| crystal | symmetry | system | functional | result | measured |
|---|---|---|---|---|---|
| rhombohedral ClHf3N3Se | R3m | - | HSE06 | theoretical least direct gap 3.01 eV | - |
| rhombohedral CuNaNb2O6 | R3 | - | r²SCAN | theoretical least direct gap 1.10 eV | - |
| NaIrS2 | P-3m1 | - | r²SCAN | formation energy -0.86 eV/atom | - |
| orthorhombic CaF6Ge2 | Pmn21 | - | PBE | net magnetic moment 0.00 μB/atom | - |
| orthorhombic GeNaO4Rh | Imma | - | r²SCAN | net magnetic moment 0.00 μB/atom | - |
| orthorhombic Co2LaNSb | Cmcm | - | r²SCAN | formation energy -0.59 eV/atom | - |
| monoclinic BaF4Ni | C2/c | - | r2SCAN+U | largest atomic moment 1.73 μB; magnetisation 0.00 T; lead of parallel spins over the best other order -13 meV per magnetic atom | BaF4Ni (Cmc21): ordered moment = 1.96 μB (for Ni, 4.2 K, powder neutron diffraction) |
| NiMnO(AsO4) | C2/c | - | r2SCAN+U | spin polarisation of a current along its best direction 0.0 %; largest altermagnetic splitting 0.00 eV; mean altermagnetic splitting 0.000 eV; lead of the best altermagnetic order over the best other -8.6 meV per magnetic atom | - |
| monoclinic CuFTe2 | P21 | - | r2SCAN+rVV10 | formation energy -0.66 eV/atom | - |
| hexagonal OsPZr | P-62m | compare: mixture | PBEsol | volume in PBEsol 15.07 Å³ per atom; formation energy in PBEsol -1.013 eV per atom | - |
| LaNiGa2 | Cmmm | - | r2SCAN+rVV10 | net magnetic moment 0.00 μB/atom | - |
| tetragonal KNa2NbO4 | I-42m | - | HSE06 | theoretical band gap 5.85 eV | - |
| monoclinic MoP6 | P2/m | - | PBE | net magnetic moment 0.00 μB/atom | - |
| monoclinic Ag3F7Mn2 | Cm | start: HSE06 | DFT (HSE06) | band gap of the HSE06 run from which G0W0 starts 2.20 eV | - |
| Mg2Pb | Fm-3m | - | r²SCAN | net magnetic moment 0.00 μB/atom | - |
| cubic GdO2Rb | Fd-3m | - | PBE | largest atomic moment 6.81 μB; magnetisation 0.00 T; lead of parallel spins over the best other order -5 meV per magnetic atom | - |